Simulation summary

Calculations on mercury dibromide (space group P4_2/nmc) (under biaxial strain of -1% in the (001) plane) with GW (G0W0@PBE) yield a theoretical direct gap Eg,dir of 2.415 eV. Measurements on unstrained HgBr2 (Cmc21) find a band gap of 3.6 eV (diffuse reflectance).

With GGA-PBE, we obtain for cubic cadmium(II) selenide (space group F-43m) (+3% strain along [001], no Poisson relaxation) an elastic strain energy of 3.986 meV/atom and a uniaxial normal stress (compression negative) of 1.655 GPa.

With CHGNet 0.3.0 (machine-learned potential), we obtain for manganese monotelluride (space group P6_3/mmc) (under biaxial strain of -1.5% in the (0001) plane) an elastic strain energy of 2.178 meV/atom and an average in-plane stress (tensile positive) of -0.905 GPa.

Calculations on Mn2Ta2O7 (space group Fd-3m) (without spin polarization) with r²SCAN (remark: doubtful: it includes the strain energy of another functional's geometry) yield a ΔE vs. FM start of 4149 meV per Mn atom.

With PBE+D4, we obtain for cubic Laves phase CaAl2 a lowest Γ-point phonon frequency excluding acoustic modes (imaginary reported as negative) of 180.7 cm^-1.

Calculations on FePtNi6 (space group P4/mmm) (+3% strain along [110], no Poisson relaxation) with GGA-PBE yield an avg. NN distance rNN of 2.520 Å, a min. Fe–1NN distance of 2.510 Å and a first-shell Fe bond distance (max.) of 2.628 Å.

With GGA-PBEsol, we obtain for TaNbSb2 (space group Imm2) (remark: without LO-TO splitting) a highest-frequency Γ mode without LO–TO splitting of 238 cm^-1.

With r²SCAN, we obtain for Ruddlesden-Popper Sr2ZrO4 (space group I4/mmm) (-0.5% uniaxial strain along [110]) a lattice constant a of 4.117 Å, a unit cell dimension c of 12.79 Å, a calculated density of 5.062 g/cc, an avg. NN distance rNN of 2.172 Å, a min. Sr–1NN distance of 2.402 Å and a first-shell Sr bond distance (max.) of 2.402 Å.

Calculations on LaScGaN3 (space group I4mm) with PET-OMAD-S (machine-learned potential) yield a formation energy from the elements of -0.99 eV atom⁻¹.

With DFT-LDA, we obtain for YScAlN3 (space group I4mm) a volume of 11.4 Å3/atom.

Calculations on ZrGeSi2Se8 (space group I-4) with GGA-PBEsol yield an electronic DOS in a window of about ±0.4 eV centered on the Fermi energy of 0.408 states/eV per atom.

Calculations on MgV2O6 (space group C2/m) (at 8 GPa) with GGA-PBEsol yield a calculated density of 4.015 g/cc, an avg. NN distance rNN of 1.740 Å, a min. V–1NN distance of 1.672 Å, a first-shell V bond distance (max.) of 2.098 Å and a ΔV/V of -22.39 %.

With r²SCAN, we obtain for Pt5InAs (space group P4/mmm) (remark: doubtful: it includes the strain energy of another functional's geometry) a formation energy from the elements of -0.40 eV atom⁻¹.

Calculations on AlScO3 (space group Pm-3m) with GGA-PBEsol (remark: without LO-TO splitting) yield a highest-frequency Γ mode without LO–TO splitting of 873 cm^-1.

Calculations on Ge3Si3N8 (space group P-6) with HSE06@PBE yield a theoretical direct gap Eg,dir of 4.792 eV.

Calculations on cubic zirconium(IV) oxide with r2SCAN+SOC yield a theoretical electronic band gap of 3.87 eV. As measured, ZrO2 (Fm-3m) has a band gap of 5.8 eV (cubic fluorite, indirect).

Calculations on Au3Sn3Si (space group Cm) with r2SCAN+rVV10 (remark: doubtful: it includes the strain energy of another functional's geometry) yield a formation energy from the elements of -0.03 eV atom⁻¹.

With r²SCAN, we obtain for IrCu3 (space group Cmmm) (external pressure of 4 GPa) a lattice constant a of 2.669 Å, a lattice parameter b of 4.379 Å, a unit cell dimension c of 8.492 Å, a calculated density of 12.81 g/cc and an avg. NN distance rNN of 2.463 Å.

With GGA-PBEsol, we obtain for Ti3VC4 (space group Pm-3m) a B0 of 283 GPa.

With GLLB-SC, we obtain for In2GaP3 (space group Imm2) (uniaxial strain ε = -0.75% along [100]) an average electron effective mass of 0.11 m_0.

Calculations on Li2HfWO6 (space group R3) with GGA-PBE yield a formation energy from the elements of -2.60 eV atom⁻¹.

With GGA-PBEsol, we obtain for CoNiSi4 (space group C2/m) a min. Si–1NN distance of 2.278 Å and a first-shell Si bond distance (max.) of 2.706 Å.

Calculations on Cs2Au4CdS4 (space group Ibam) with GGA-PBE yield an average electron effective mass of 0.49 m_0.

With GGA-PBEsol, we obtain for a two-dimensional (2D) nanosheet of vanadium(IV) selenide (under an in-plane biaxial strain of +2%) a largest on-site spin moment of 0.942 μB, an elastic strain energy of 8.176 meV/atom and a mean in-plane 2D stress (positive = tensile) of 2.186 N/m.

Calculations on ThReB4 (space group Cmmm) (+1% biaxial strain in the (001) plane) with r²SCAN yield a lattice constant a of 7.554 Å, a lattice parameter b of 9.669 Å, a unit cell dimension c of 3.716 Å, a calculated density of 11.29 g/cc, an avg. NN distance rNN of 2.038 Å and a min. Re–1NN distance of 2.332 Å.

With GFN1-xTB (tight binding), we obtain for NaAg3I4 (space group P-43m) an average electron effective mass of 0.27 m_0.

Calculations on mercury(II) sulfide (space group P6_3mc) (under biaxial strain of +2.25% in the (0001) plane) with GGA-PBEsol yield a lowest Γ-point phonon frequency excluding acoustic modes (imaginary reported as negative) of 21.47 cm^-1.

With rev-vdW-DF2, we obtain for CdSnO2 (space group P4mm) (remark: doubtful: the cell is unstable against strain in DFT) an elastic stiffness constant C11 of 40.18 GPa, an elastic stiffness constant C12 of 56.28 GPa, an elastic stiffness constant C13 of 13.13 GPa, an elastic stiffness constant C33 of 25.96 GPa and an elastic stiffness constant C44 of -18.70 GPa.

With GGA-PBE, we obtain for Ni6Ge2P (space group P-62m) an electronic DOS in a window of about ±0.2 eV centered on the Fermi energy of 0.226 states/eV per atom.

With HSE06+D3(BJ), we obtain for a two-dimensional (2D) nanosheet of InGaSe2 a theoretical direct gap Eg,dir of 2.314 eV.

With DFT-LDA, we obtain for MnNi (space group Amm2) (+1% uniaxial strain along [010]) (remark: doubtful: the average over energy may be far from the value at the Fermi level itself, and can even change the other way) an electronic DOS in a window of about ±0.4 eV centered on the Fermi energy of 1.180 states/eV per atom.

With optB86b-vdW, we obtain for Ge3SiO8 (space group P2/m) an average electron effective mass of 0.31 m_0.